Computed values

Crystal & Symmetry & System & Method & Remark & Theoretical band gap [eV] & measured \\
\hline
monoclinic HfTaMoSi6 & P2 & - & r2SCAN & - & 0.00 & - \\
Cd3Mg3SeTe5 & Cm & - & PBE0@PBE & - & 2.67 & - \\
trigonal MgSnN2 & P3m1 & at 20 GPa & LDA & - & 0.15 & MgSnN2 (alloy, Fm-3m) at ambient pressure: band gap 2.3 eV \\
trigonal Al3AsBi2 & P3m1 & on the lattice of Al3AsSb2 & WC & - & 0.00 & - \\
HgCd7S6Te2 & P3m1 & +2% biaxial strain in the (0001) plane, other dimensions held & PBE+D3(BJ) & - & 0.00 & - \\
HfZrO4 & P-4m2 & - & GW (G0W0 from LDA) & - & 6.09 & - \\
HfGe2SiO8 & Pmmm & - & PBE & doubtful & 1.45 & - \\
Y3LuO6 & R3 & +3.6% biaxial strain in the (0001) plane & HSE06 & - & 5.31 & - \\
trigonal BeZnS2 & P3m1 & +1.5% biaxial strain in the (0001) plane & GW (G0W0 from PBE) & - & 4.41 & - \\
Sc2InBN4 & Cmmm & - & r2SCAN0 & doubtful: the step to a band edge, which was taken from another method's bands, may not hold here & 1.46 & - \\
AlInGa2O6 & R3 & on the lattice of ScInGa2O6 & PBE0 & - & 4.48 & - \\
monoclinic ordered PtSi0.75Ge0.25 & Pm & +3% biaxial strain in the (001) plane & PBE & - & 0.00 & - \\
monoclinic InSe & C2/m & +0.75% biaxial strain in the (010) plane & LDA & - & 0.38 & unstrained InSe (phase not stated): band gap 1.32 eV (0 K) \\
defect chalcopyrite MnGa2S4 & - & spins ferromagnetic & AM05 & - & 0.89 & MnGa2S4 (I-4): band gap 3.47 eV (single crystal, in the basal plane, spectroscopic ellipsometry) \\
CdZnTe2 & Cm & -1.5% biaxial strain in the (001) plane & r2SCAN & - & 1.38 & - \\
gamma-AgI & - & - & HSE06 & - & 2.51 & band gap 2.8 eV (zincblende) \\